At the r2SCAN level, Mo$_2$ULi$_2$O$_{10}$ (P-1) shows a calculated band gap of 2.81 eV.

At the r2SCAN level, MgBa$_2$F$_6$ (I4/mmm) shows a calculated band gap of 7.63 eV.

According to r2SCAN, quartz-type BAsO4 (P3121) has a calculated band gap of 5.19 eV.

According to r2SCAN, PtLi$_8$O$_6$ (R-3) has a calculated band gap of 2.67 eV.

At the r2SCAN level, Hg2ZnS3 (Cmc21) shows a calculated band gap of 0.64 eV.

At the r2SCAN+U+rVV10 level, Ti$_2$Cs$_3$Br$_9$ (Cmc2$_1$) shows a calculated band gap of 1.51 eV.

At the r2SCAN level, SrTaO3 (Pnma) shows a calculated band gap of 0.00 eV.

At the r2SCAN level, NbLi$_4$O$_4$ (I4/m) shows a calculated band gap of 0.00 eV.

According to r2SCAN+rVV10, ZrGeTe$_4$ (Cmc2$_1$) has a calculated band gap of 0.46 eV. In experiments on it, the optical gap is 0.5 eV (roughly, an indirect gap, at room temperature, from a Tauc plot, on bulk flakes).

According to r2SCAN, Ag$_2$SrS$_2$ (P-3m1) has a calculated band gap of 1.26 eV.

According to r2SCAN, cubic MnInCr4Se8 (F-43m) has a calculated band gap of 0.00 eV.

According to r2SCAN, GaScZn$_3$BaO$_7$ (P6$_3$mc) has a calculated band gap of 2.99 eV.